As measured, BiTe (Fm-3m) has a volume of 33.85 Å³/atom (diffraction). We ran hybrid DFT (HSE06) on BiTe [Fm3̄m, No. 225] and found that its volume is 33.1 A^3/atom.
We ran MS0 on Mg₃Al [Pm3̄m, No. 221] and found that its volume is 20.8 A^3/atom.
Experiment gives WSCl4 (P-1) at ambient pressure a volume of 26.27 Å³/atom (diffraction). We ran r2SCAN+D3(BJ) on WSCl₄ [P1̄, No. 2] (at 0.5 GPa) and found that its volume is 24.9 A^3/atom.
We ran DFT (r2SCAN) on Cs₃TaS₂Se₂ [Fmm2, No. 42] (-1% biaxial strain in the (001) plane) and found that its volume is 38.9 A^3/atom.